{"compound": "AlB2-type LuSi2", "method": "r²SCAN", "volume [Å³ per atom]": 17.9, "lab value": "volume = 16.44 Å³/atom (diffraction)"}
{"compound": "Nb4Sb4Ta", "space_group": "I4/m", "method": "r²SCAN", "volume [Å³ per atom]": 21.4}
{"compound": "AsBaIr", "space_group": "P213", "method": "r2SCAN+rVV10", "volume [Å³ per atom]": 24.7}
{"compound": "Hg2Nb2O7", "space_group": "Fd-3m", "method": "r2SCAN+rVV10", "volume [Å³ per atom]": 13.0}
{"compound": "GaNd3O6", "space_group": "Cmc21", "method": "r²SCAN", "volume [Å³ per atom]": 14.9, "lab value": "volume = 14.77 Å³/atom (diffraction)"}
{"compound": "S3TiV2", "space_group": "Pnma", "system": "treated as non-magnetic", "method": "r²SCAN", "volume [Å³ per atom]": 14.2}
{"compound": "KPb31Se32", "space_group": "Pm-3m", "method": "r2SCAN+rVV10", "volume [Å³ per atom]": 28.9}
{"compound": "Ag2Rb2Se4Sn", "space_group": "C222", "method": "r2SCAN+rVV10", "volume [Å³ per atom]": 30.3}
{"compound": "SrO2", "space_group": "I4/mmm", "method": "HSEsol", "volume [Å³ per atom]": 13.4, "lab value": "volume = 13.76 Å³/atom (diffraction)"}
{"compound": "Bi5O12Ru2", "space_group": "C2/m", "method": "r²SCAN", "volume [Å³ per atom]": 14.4}
{"compound": "GeHf3O12Sr4", "space_group": "P-1", "method": "r²SCAN", "volume [Å³ per atom]": 13.0}
{"compound": "mullite-type Mn2O5Y", "method": "r2SCAN+U", "volume [Å³ per atom]": 11.0}
{"compound": "Ga7Nd8NiO24", "space_group": "P-1", "method": "r2SCAN+U", "volume [Å³ per atom]": 11.6}
{"compound": "D022 Ni3Ta", "space_group": "I4/mmm", "method": "r²SCAN", "volume [Å³ per atom]": 12.0, "lab value": "volume = 12.26 Å³/atom (diffraction)"}
{"compound": "InSbTe3", "space_group": "R3m", "method": "HSE06+D3", "volume [Å³ per atom]": 29.9}
{"compound": "CaCu5-type Co5La", "method": "r²SCAN", "volume [Å³ per atom]": 14.7, "lab value": "volume = 14.96 Å³/atom (diffraction)"}
{"compound": "Sb2SnSr", "space_group": "R-3m", "method": "r2SCAN+rVV10", "volume [Å³ per atom]": 32.3}
{"compound": "ScHf3N4", "space_group": "C2/m", "method": "r²SCAN", "volume [Å³ per atom]": 11.5}
{"compound": "Pt2SnU2", "space_group": "P42/mnm", "method": "r²SCAN", "volume [Å³ per atom]": 22.6}
{"compound": "Cr3N2", "space_group": "R-3c", "method": "r²SCAN", "volume [Å³ per atom]": 9.8}
{"compound": "chalcopyrite As2CdSi", "method": "rev-vdW-DF2", "volume [Å³ per atom]": 24.2}
{"compound": "Y7ZnZr8N16", "space_group": "P-1", "method": "r²SCAN", "volume [Å³ per atom]": 13.0}
{"compound": "InLiPt", "space_group": "P-6m2", "method": "r²SCAN", "volume [Å³ per atom]": 16.0}
{"compound": "BaO3Zr", "space_group": "I4/mcm", "method": "r²SCAN", "volume [Å³ per atom]": 14.9, "lab value": "BaO3Zr (Pm-3m): volume = 14.73 Å³/atom (diffraction)"}